Simulation summary

monoclinic Pd₇Ag₃ in C2/m by r2SCAN → volume magnetization μ0M 0.065 T, spin polarization P at the Fermi energy -13 %
triclinic YbCdP₂O₇ in P1̄ by r2SCAN → volume magnetization μ0M 0.011 T, spin polarization P at the Fermi energy -87 %
CuUF6 in P-1 by r2SCAN+U → volume magnetization μ0M 0.096 T
orthorhombic MnIrO₄ in Pnc2 by r2SCAN+U → volume magnetization μ0M 0.40 T, spin polarization P at the Fermi energy 49 %
orthorhombic BaVSeS₂ in Amm2 by r2SCAN → volume magnetization μ0M 0.10 T, spin polarization P at the Fermi energy 88 %
orthorhombic FePd₃ in Imm2 by r2SCAN → volume magnetization μ0M 0.86 T, spin polarization P at the Fermi energy -50 % [experimental value: FePd3 (Pm-3m): saturation moment per atom 1.1 μB (magnetic induction)]
rhombohedral Y₃VO₆ in R3̄ by r2SCAN+U → volume magnetization μ0M 0.17 T
BaPuBr6 in R-3 by r2SCAN+rVV10 → volume magnetization μ0M 0.16 T